Volume: calculated and measured

### perovskite PrRhO3
| source | value | notes |
|---|---|---|
| r²SCAN | 12.35 Å³/atom | calculated |
| r2SCAN+rVV10 | 12.25 Å³/atom | calculated |
| expt. | 12.13 Å³/atom | 294 K, diffraction |

### θ-CuGa2 (P4/mmm)
| source | value | notes |
|---|---|---|
| GGA-PBEsol | 15.09 Å³/atom | calculated |
| LDA | 14.68 Å³/atom | calculated |
| PBE+D3(BJ) | 15.18 Å³/atom | calculated |
| GGA-PBE | 16.09 Å³/atom | calculated |
| r²SCAN | 15.18 Å³/atom | calculated |
| SevenNet-l3i5 (machine-learned potential) | 16.83 Å³/atom | calculated |
| CHGNet 0.3.0 (machine-learned potential) | 16.28 Å³/atom | calculated |
| PET-OMat-S (machine-learned potential) | 15.81 Å³/atom | calculated |
| expt. | 15.59 Å³/atom | diffraction |

### C11H8ClN3O (P-1)
| source | value | notes |
|---|---|---|
| r2SCAN+rVV10 | 9.98 Å³/atom | calculated |
| expt. | 10.67 Å³/atom | 173 K, diffraction |

### K3P11 (Pbcn)
| source | value | notes |
|---|---|---|
| r2SCAN+rVV10 | 26.53 Å³/atom | calculated |
| HSE | 28.64 Å³/atom | calculated |
| expt. | 26.83 Å³/atom | diffraction |